Computed values

When the reaction C2H3O2* → CH3* + CO2 at a full inhibitor layer of acetic acid (bound by AcOH → C2H3O2* + ½ H2; 6.7 per nm²) on bare Cu(111) surface (1.48 nm² cell) is calculated with r²SCAN+rVV10 (remark: this method missed its lab check on layers' densities and losses; a surface atom is also pulled from its site), the activation energy is 2.70 eV.
When the noncentrosymmetric orthorhombic Pca2₁ polymorph of Hf0.5Zr0.5O2 ((111) film at +1% biaxial strain, one quasi-random Hf16Zr16O64 cell) is calculated with LDA (remark: not checked against measurements), the unit-cell dimension a is 5.220 Å, the unit-cell edge b is 5.018 Å and the unit-cell edge c is 5.030 Å.
When polar orthorhombic (Pca21) ZrO2 with Ce on 6.25% of the cation sites ((001) film at 0% biaxial strain, one quasi-random Zr30Ce2O64 cell, uniform polarization reversal through the tetragonal structure) is calculated with r²SCAN (remark: the same calculation in r2SCAN+rVV10 missed its lab check; real films switch at far lower fields), the intrinsic coercive field from the maximum slope of the switching path, forward is 8.4 MV/cm and the intrinsic E_c from the steepest slope of the path (backward) is 8.1 MV/cm.
When Ni2TaGa (Fm-3m) (r2SCAN structure) is calculated with r²SCAN + Boltzmann transport with a constant mean free path (remark: not checked against measurements; the lattice has imaginary phonons at 295 K in one or more functionals), the relative resistivity change in a transverse magnetic field (orbital effect, averaged over three axes, B times mean free path of 100 T nm) is 0.56 %, the relative resistivity change in a transverse magnetic field (orbital effect, averaged over three axes, B times mean free path of 1000 T nm) is 34 %, the orbital magnetoresistance with field parallel to current (average of three axes, B times mean free path = 100 T nm) is 0.18 % and the orbital magnetoresistance with field parallel to current (average of three axes, B times mean free path = 1000 T nm) is 3.5 %.
We ran optB88-vdW//rev-vdW-DF2 on the elementary step MoOCl4* → MoOCl3* + Cl* on O-covered Mo(110) with 10.7 preadsorbed O atoms per nm² (1.12 nm² cell) (remark: the same calculation in rev-vdW-DF2 missed its lab check on clean surfaces' barriers; the layer has a lower arrangement that the search missed; the barrier may be far too high, as the path may not begin at the reactant's lowest pose; the layer rearranges into a higher form than its reference, and a lower one may exist; a lower path, on which other bonds change too, may exist; the clean surface's value is doubtful) and found that its TS energy shift, covered minus clean surface, gas-referenced is 3.56 eV.
When atomic H_ads on the (0001) face of hexagonal ruthenium (P6_3/mmc, #194) (unreconstructed, with the A step (close-packed, with a square microfacet), on the vicinal (01-19) surface with terraces 10.5 Å wide on average, between A and B steps in turn, one H per 8.1 Å of step, with H at the step, bonded to 2 Ru of the step's edge and 2 Ru of the step's foot) is calculated with GGA-PBEsol, the height h above the ideal (unrelaxed) step edge is -0.56 Å, the signed horizontal distance from the ideal, unrelaxed step edge (downhill positive) is 1.26 Å and the d_min(H-Ru) is 1.98 Å.
When a surface O atom (bonded to Ga, and to Ti of the adsorbate; 0.3 Å above the adsorbate-free surface's top heavy atom) beside reacted Ti(NMe2)4 (split into C6H18N3Ti (on O and Zn) and C2H6N (on Ga)) on bare amorphous InGaZnO4 (coverage 0.86 per nm²) is calculated with r²SCAN+rVV10 (remark: one small patch, and a learned potential made the glass; other products may be lower), the O–Ga bond length is 1.86 Å and the bond length between surface O and adsorbate Ti is 1.75 Å.
When the gas-phase dissociative ionization e⁻ + Ir(MeCp) → Ir + MeCp⁺ + 2 e⁻ is calculated with r²SCAN-D4//ωB97X-D3(BJ) (remark: not checked against measurements; includes a large, rough spin-orbit shift; a ground state's spin is unsure), the thermodynamic threshold energy at 0 K is 10.84 eV.
When subsurface interstitial N under the Al-terminated Al3Ta(110) surface (1.4 N atoms/nm², most stable site up to 2.15 Å deep) is calculated with RPBE on rescaled rev-vdW-DF2 geometries (remark: the same calculation in rev-vdW-DF2 missed its lab check on pure metals), the E_abs(N) vs. NH3(g) − 3/2 H2(g) (exothermic if < 0) is 1.52 eV and the energy difference ΔE with respect to N at the surface adsorption site is 1.17 eV.
When solid Ga(dmap)2(Me) (molecular crystal, space group P-1, 2 formula units per primitive cell) is calculated with r²SCAN+rVV10//rev-vdW-DF2 (remark: the same calculation in rev-vdW-DF2 missed its lab check on differences between like compounds), the energy of sublimation in the static-lattice approximation is 113.8 kJ mol⁻¹ and the heat of sublimation at 298 K is 108.9 kJ mol⁻¹.
When Li2Pd (P6/mmm) is calculated with r²SCAN (remark: the lattice has imaginary phonons at 295 K in one or more functionals), the length of lattice vector a is 4.2259 Å and the unit-cell edge length c is 2.6814 Å. Experimentally, Li2Pd (P6/mmm) has a = 4.231, c = 2.733 Å (powder X-ray diffraction).
We ran scalar-relativistic ωB97M-V on the boron–zinc neutral-atom pair in isolation (lowest electronic state found, classical scattering by the repulsive part of the potential, by centre-of-mass energy) (remark: not checked against measurements) and found that its momentum-transfer cross section at 100 eV is 1.92 Å², its momentum-transfer cross section at 300 eV is 1.05 Å², its momentum-transfer cross section at 1000 eV is 0.472 Å² and its momentum-transfer cross section at 3000 eV is 0.189 Å².